## wolframite-type ScTaO4 [P2/c], Ir substituting for Ta, 12.5% Ir
r²SCAN+rVV10 results
computed maximum gap around the Fermi energy: 2.093 eV
computed occupied-unoccupied gap: 0.482 eV

## AlNb2O8Sc [Cm]
DD-r²SCANH results
computed maximum gap around the Fermi energy: 5.998 eV
computed occupied-unoccupied gap: 5.998 eV

## BrPoSc [Pmmn]
HSE06+D3(BJ) results
computed maximum gap around the Fermi energy: 0.783 eV
computed occupied-unoccupied gap: 0.783 eV

## rocksaline MgMoN2, substitutional silicon impurity at the magnesium site (SiMg), 1-in-8 replacement
DFT-HSE06 results
computed maximum gap around the Fermi energy: 0.224 eV
computed occupied-unoccupied gap: 0.000 eV

## CGe2Si13 [Cm]
sX-LDA results
remark: doubtful
computed maximum gap around the Fermi energy: 0.202 eV
computed occupied-unoccupied gap: 0.202 eV

## BaO6PbTi2 [Amm2], neutral lead on the titanium site (PbTi), 30-atom supercell
DFT-HSE06 results
computed maximum gap around the Fermi energy: 3.240 eV
computed occupied-unoccupied gap: 3.240 eV

## As3GaIn3Sb [Pmm2]
DFT-HSE06 results
computed maximum gap around the Fermi energy: 0.210 eV
computed occupied-unoccupied gap: 0.210 eV

## SiWO5 [C2/c]
DFT-HSE06 results
computed maximum gap around the Fermi energy: 3.847 eV
computed occupied-unoccupied gap: 3.847 eV

## AlF3 [Pm-3m]
GW (G₀W₀@r²SCAN) results
computed maximum gap around the Fermi energy: 12.55 eV
computed occupied-unoccupied gap: 12.55 eV
experiment: AlF3 (R-3c): band gap = 11.0 eV (approximate value)

## B6ClK3O10 [R3m], substitutional cesium impurity at the potassium site (CsK), 1-in-9 replacement
DFT-r2SCAN results
remark: doubtful: the cell isn't fully relaxed
computed maximum gap around the Fermi energy: 6.074 eV
computed occupied-unoccupied gap: 6.074 eV

## Hf2N2Se [Immm], substitutional phosphorus impurity at the selenium site (PSe), 1-in-5 replacement
HISS results
remark: doubtful
computed maximum gap around the Fermi energy: 1.673 eV

## Br4Cs2I2Sn [I4/mmm], neutral iodine on the bromine site (IBr), 36-atom supercell
rev-vdW-DF2 results
computed maximum gap around the Fermi energy: 2.174 eV
computed occupied-unoccupied gap: 0.532 eV
experiment: Br4Cs2I2Sn (alloy, Fm-3m): optical gap = 1.63 eV (film, UV-vis-NIR absorption edge)

## rhombohedral Sb2Te3 [R-3m], Be substituting for Sb, 1 in 14
r²SCAN+D3(BJ) results
computed maximum gap around the Fermi energy: 0.658 eV
computed occupied-unoccupied gap: 0.000 eV
experiment: undoped Sb2Te3 (rhombohedral tetradymite-type, R-3m): band gap = 0.26 eV (4.2 K, tunnelling spectroscopy)

## Cd2ZnTe3 [Pm], I substituting for Te (site 5 of 6), 1 in 12
DFT-r2SCAN results
computed maximum gap around the Fermi energy: 1.151 eV
computed occupied-unoccupied gap: 0.000 eV

## Cd6HgMgTe8 [P1]
TASK results
computed maximum gap around the Fermi energy: 1.623 eV
computed occupied-unoccupied gap: 1.623 eV

## Li2BeSiTe4 [I-4], Na substituting for Li (site 1 of 2), 1 in 8
DFT-HSE06 results
computed maximum gap around the Fermi energy: 2.239 eV
computed occupied-unoccupied gap: 2.239 eV

## Si5C3 [I-42m], neutral Si vacancy (3-fold site), 40-atom cell
DFT-HSE06 results
remark: doubtful: a label or description may not fit the structure that was computed
computed maximum gap around the Fermi energy: 0.712 eV
computed occupied-unoccupied gap: 0.435 eV

## Cl4W [C2/m]
GW (G₀W₀@r²SCAN) results
remark: doubtful
computed maximum gap around the Fermi energy: 1.438 eV

## Au2Bi2K3Na [Pm], substitutional zinc impurity at the gold site (ZnAu), 1-in-8 replacement
DFT-HSE06 results
remark: doubtful
computed maximum gap around the Fermi energy: 0.539 eV

## GaAl5N4P2 [P3m1], neutral Al vacancy (site 1 of 5), 36-atom cell
M05 results
remark: doubtful: the moment doesn't fit the electron count, so bands are partly filled on this k-mesh
computed maximum gap around the Fermi energy: 0.309 eV
computed occupied-unoccupied gap: 0.000 eV
total spin magnetic moment of the cell: 1.667 Bohr magnetons
largest atomic spin magnetic moment: 0.309 Bohr magnetons

## ferroelectric LiO3Ta, substitutional zinc impurity at the tantalum site (ZnTa), 1-in-8 replacement
DFT-PBEsol results
computed maximum gap around the Fermi energy: 3.135 eV
computed occupied-unoccupied gap: 0.000 eV
experiment: undoped LiO3Ta (R3c): band gap = 4.7 eV

## monoclinic CaGe2O5
DFT-HSE06 results
computed maximum gap around the Fermi energy: 4.607 eV
computed occupied-unoccupied gap: 4.607 eV

## Ca2PtO4 [Pbam], S substituting for O (next to 2 Pt), 1 in 16
DFT-PBEsol results
computed maximum gap around the Fermi energy: 0.829 eV
computed occupied-unoccupied gap: 0.829 eV

## BaO8S2Sr [P-3m1], substitutional lanthanum impurity at the strontium site (LaSr), La doping level: 16.7%
RS-DDH results
computed maximum gap around the Fermi energy: 6.244 eV
computed occupied-unoccupied gap: 2.359 eV
total spin magnetic moment of the cell: 1 Bohr magnetons
largest atomic spin magnetic moment: 0.360 Bohr magnetons

## Al3As4In2P [R3m], substitutional magnesium impurity at the indium site (MgIn) (site 2 of 2), 1-in-8 replacement
DFT-HSE06 results
computed maximum gap around the Fermi energy: 1.325 eV
computed occupied-unoccupied gap: 0.000 eV

## Au2MgO4 [C2/c], neutral gold on the magnesium site (AuMg), 28-atom supercell
HLE17 results
remark: doubtful
computed maximum gap around the Fermi energy: 0.440 eV

## As2NaO7Sc [C2], substitutional tin impurity at the arsenic site (SnAs), Sn doping level: 25%
AK13 results
computed maximum gap around the Fermi energy: 3.540 eV
computed occupied-unoccupied gap: 0.956 eV

## Bi4S2Sb2Te7 [P1], substitutional tin impurity at the bismuth site (SnBi) (site 3 of 4), 1-in-8 replacement
r²SCAN+D3(BJ) results
computed maximum gap around the Fermi energy: 0.412 eV
computed occupied-unoccupied gap: 0.000 eV

## ordered GaTe0.5Se0.5, ultrathin sheet
HISS results
computed maximum gap around the Fermi energy: 2.544 eV
computed occupied-unoccupied gap: 2.544 eV

## Cs4Cl3Br [Pm-3m]
GW (G₀W₀@r²SCAN) results
computed maximum gap around the Fermi energy: 7.089 eV
computed occupied-unoccupied gap: 7.089 eV

## InO6Sr2Ta [C2/m], substitutional sulfur impurity at the oxygen site (SO) (3-fold site), 1-in-24 replacement
GW (G₀W₀@r²SCAN) results
computed maximum gap around the Fermi energy: 5.302 eV
computed occupied-unoccupied gap: 5.302 eV
experiment: undoped InO6Sr2Ta (P21/c): band gap = 3.84 eV (powder, diffuse reflectance)

## AuCoS2 [R-3m], Ni substituting for Co, 1 in 7
MN15 results
computed maximum gap around the Fermi energy: 2.148 eV
computed occupied-unoccupied gap: 2.148 eV
total spin magnetic moment of the cell: 1 Bohr magnetons
largest atomic spin magnetic moment: 0.239 Bohr magnetons